Simulation summary

Task: estimate the HSEsol result for Rb4LiSn8TeBr19 (No. 3).
Answer: calculated bandgap energy 1.93 eV

Task: estimate the HSEsol result for LaSbSiO6 (No. 188).
Answer: calculated bandgap energy 5.84 eV

Q: What does HSE06 give for Ca6RuBi2 (P21/c)?
A: The calculated bandgap energy is 0.00 eV.

Q: What does HSE06 give for Rb3Cd7TlIn3Sb13 (No. 160)?
A: The calculated bandgap energy is 0.97 eV.

Q: What does HSE06 give for V3WS6 (P6322)?
A: The calculated bandgap energy is 0.79 eV.

Q: What does HSE06 give for Dy6BiO12 (No. 148) (remark: 4f levels left out)?
A: The calculated bandgap energy is 1.44 eV.

Q: What does r2SCAN+rVV10 give for Ga3AsS3 (No. 160)?
A: The calculated bandgap energy is 1.53 eV.

Q: What does r2SCAN give for Y4PtGa12 (No. 229)?
A: The calculated bandgap energy is 0.00 eV.

Task: estimate the HSE06 result for ScAl9N10 (P3m1).
Answer: calculated bandgap energy 4.24 eV

Q: What does HSE06 give for YTaRu2Os2Sn2 (No. 115)?
A: The calculated bandgap energy is 0.48 eV.

Task: estimate the HSE06 result for cubic pyrochlore AgSbO3.
Answer: calculated bandgap energy 2.11 eV
Experimentally, it has an optical gap of 2.3 eV (at room temperature, by spectroscopic ellipsometry, on a polished pressed pellet).

Q: What does HSE06 give for Pb4PdS4 (No. 160)?
A: The calculated bandgap energy is 0.00 eV.